We ran vdW-DF-C09 on a neutral Si-on-Ge antisite (site 1 of 6) in Ge₃Si₄ [P1, #1] (Si-rich limit, 28-atom supercell) (remark: doubtful: it includes the strain energy of another functional's geometry) and found that its E_form is 0.00 eV.
We ran DFT (PBEsol) on a Ge-for-Ga substitution (site 5 of 8) in ordered GaP₀.₁₂₅As₀.₈₇₅ [Pm, #6] (12.5% Ge doping) and found that its lattice parameter a is 6.885 Å, its unit cell dimension b is 4.027 Å, its lattice parameter c is 13.05 Å, its doped-site bond distance d_avg, averaged over the 4 nearest neighbours is 2.488 Å and its volume change per atom is 1.260 %.
When a (010)-oriented GaAl₂P₃ surface [Cc, #9] (11.7 Å thick film) is calculated with PBE+D3(BJ), the EA is 4.40 eV.
When a Se-for-I substitution in B1 RbI (1 in every 16 substituted) is calculated with DFT (PBE), the net spin magnetization integrated over the cell is 1 Bohr magnetons.
We ran SevenNet-0 (machine-learned potential) on L12 Co₃Pd and found that its volume per atom is 12.1 Å³ per atom.
We ran DFT (PBEsol) on a neutral Zn vacancy in β-BaZn₂As₂ (25-site supercell, all Δμ = 0 relative to the elemental phases) and found that its E_form is 1.34 eV.
We ran HSE06@PBE on a (010)-oriented ordered Na₀.₅Li₀.₅S surface [C2/m, #12] (6.9 Å thick film) and found that its EA is 3.21 eV.
We ran DFT (PBE) on a (010)-oriented BiSbO₄ surface [Cmmm, #65] (14.9 Å thick film) and found that its VBM depth below vacuum is 6.02 eV.
When Co substituting for Ir in Ru5Ir [R32] (1 in 4) is calculated with DFT (PBEsol), the substitutional energy is 0.58 eV.
We ran PET-OMat-S (machine-learned potential) on a (010)-oriented Sn₂Si₃CGe₄ surface [Imm2, #44] (4.0 Å thick film) and found that its E_surf is 0.67 J m-2.
We ran DFT (PBEsol) on a neutral interstitial O atom in Ge₃N₄ [P31c, #159] (N-rich limit, 28-atom supercell) and found that its E_form is 1.12 eV.
When Rb₃Au₃Sb₂ [R3̄m, #166] is calculated with PET-MAD-S 1.6 (machine-learned potential), the volume per atom is 33.2 Å³ per atom. As measured, it has a volume of 32.49 Å³/atom (diffraction).
When a (110)-oriented zincblende Si₀.₅Ge₀.₅ surface (film thickness: 13.8 Å, termination: H) is calculated with DFT-LDA, the VBM depth below vacuum is 4.55 eV.
When BiVS2Se2 [Pm] is calculated with DFT-LDA (remark: doubtful), the electronic DOS in a window of about ±0.2 eV centered on the Fermi energy is 0.243 states/eV per atom.
We ran DFT-LDA on rhombohedral WS₂ and found that its theoretical lowest direct bandgap is 1.980 eV. Experimentally, it has a smallest direct gap of 2.06 eV (3R, 77 K, A exciton transition energy, exciton binding not added).
When a (101)-oriented Sc₂BiO₄Br surface [P4/mmm, #123] (7.2 Å thick film) is calculated with DFT (r2SCAN), the VBM depth below vacuum is 5.58 eV.